{"formula": "Pd6AgAl2", "sg": "Fmmm", "xc": "MACE-MPA-0 (machine-learned potential)", "average volume per atom [Å3/atom]": 15.3}
{"formula": "Al3SbAs2", "sg": "P-3m1", "case": "17% unlike-species pairs, P-3m1 ordering", "xc": "TM", "average volume per atom [Å3/atom]": 19.4}
{"formula": "ordered In0.5Al0.5N", "sg": "P3m1", "xc": "PET-OMat-S (machine-learned potential)", "average volume per atom [Å3/atom]": 13.2}
{"formula": "InSbO4", "sg": "Cmcm", "xc": "PBEsol", "average volume per atom [Å3/atom]": 14.5}
{"formula": "ZrSc4S", "sg": "C2/c", "xc": "r2SCAN", "average volume per atom [Å3/atom]": 23.1}
{"formula": "double perovskite MoFePb2O6", "xc": "mBEEF", "average volume per atom [Å3/atom]": 12.6}
{"formula": "MnFePt3Ni3", "sg": "C2/m", "xc": "HSE06", "average volume per atom [Å3/atom]": 13.6}
{"formula": "MnTi3S6", "sg": "R-3", "xc": "MACE-MPA-0 (machine-learned potential)", "average volume per atom [Å3/atom]": 18.1}
{"formula": "CoFe2Pt3", "sg": "Pmm2", "xc": "PET-OMat-S (machine-learned potential)", "average volume per atom [Å3/atom]": 13.8}
{"formula": "Pr2Zr2O5S2", "sg": "I4/mmm", "case": "at 2.5 GPa", "xc": "PET-OMat-S+D3(BJ) (machine-learned potential)", "average volume per atom [Å3/atom]": 17.2}
{"formula": "NbGaBa2O6", "sg": "P4/mmm", "xc": "PBEsol", "average volume per atom [Å3/atom]": 13.1}
{"formula": "Ag2GeTe3", "sg": "Cmc2_1", "case": "-4.5% (100) biaxial strain", "xc": "r2SCAN", "average volume per atom [Å3/atom]": 30.0}
{"formula": "ordered InTe0.5Se0.25S0.25", "sg": "R3m", "xc": "r2SCAN+D3(BJ)", "average volume per atom [Å3/atom]": 31.7}
{"formula": "Al3AuCoPdHf3", "sg": "P-6", "xc": "PBEsol", "average volume per atom [Å3/atom]": 16.6}
{"formula": "Co6PdRu", "sg": "Pmm2", "xc": "r2SCAN-L", "average volume per atom [Å3/atom]": 11.9}
{"formula": "ZrScCu2Si2", "sg": "P21/m", "xc": "PET-OMAD-S (machine-learned potential)", "average volume per atom [Å3/atom]": 15.2}
{"formula": "Ni2YP2", "sg": "P4/nmm", "xc": "rMS-RPBEl", "average volume per atom [Å3/atom]": 14.2}
{"formula": "Mn2B", "sg": "I4/mcm", "xc": "LDA", "average volume per atom [Å3/atom]": 8.3, "experiment": "volume 9.29 Å³/atom (diffraction)"}
{"formula": "Cr2Ti2HfN5", "sg": "R3m", "case": "+2.4% (0001) biaxial strain", "xc": "PET-OMat-S (machine-learned potential)", "average volume per atom [Å3/atom]": 10.1}
{"formula": "BiTaLi6O8", "sg": "Fmm2", "case": "-2% uniaxial strain parallel to [010]", "xc": "r2SCAN", "average volume per atom [Å3/atom]": 9.7}
{"formula": "GaFe7", "sg": "I4/mmm", "xc": "MACE-MPA-0 (machine-learned potential)", "average volume per atom [Å3/atom]": 12.1}
{"formula": "C2N4O4Te3", "sg": "C2/c", "case": "+1.2% uniaxial strain parallel to [010]", "xc": "r2SCAN+D3(BJ)", "average volume per atom [Å3/atom]": 17.7}
{"formula": "Ni2Mn3Y", "sg": "P6/mmm", "xc": "PET-OMat-S (machine-learned potential)", "remark": "not the ground state", "average volume per atom [Å3/atom]": 14.5}
{"formula": "CdSe", "sg": "R-3m", "xc": "HSE06+D3", "average volume per atom [Å3/atom]": 30.7, "experiment": "CdSe (P63mc): volume 28.05 Å³/atom (diffraction)"}
{"formula": "Fe5Al2C3", "sg": "R-3m", "xc": "r2SCAN", "average volume per atom [Å3/atom]": 10.2}
{"formula": "B2 AlNi", "sg": "Pm-3m", "xc": "optB88-vdW", "average volume per atom [Å3/atom]": 12.0, "experiment": "volume 11.96 Å³/atom (diffraction)"}
{"formula": "PdNiK4S4", "sg": "C2/m", "case": "-1.2% (001) biaxial strain", "xc": "MACE-MPA-0+D3(BJ) (machine-learned potential)", "average volume per atom [Å3/atom]": 22.5}
{"formula": "FeSc2Mg", "sg": "P4/mmm", "case": "-1% (001) biaxial strain", "xc": "SevenNet-0 (machine-learned potential)", "average volume per atom [Å3/atom]": 19.6}
{"formula": "NiAl2", "sg": "I4_1/amd", "xc": "r2SCAN", "average volume per atom [Å3/atom]": 13.9}
{"formula": "SnMg6SiNF", "sg": "F-43m", "xc": "PBEsol", "average volume per atom [Å3/atom]": 16.4}
{"formula": "ordered Cd0.75Hg0.25S", "sg": "R3m", "xc": "TM", "average volume per atom [Å3/atom]": 25.4}
{"formula": "GaCoRuTa", "sg": "F-43m", "case": "-1% (111) biaxial strain", "xc": "OFR2", "average volume per atom [Å3/atom]": 13.5}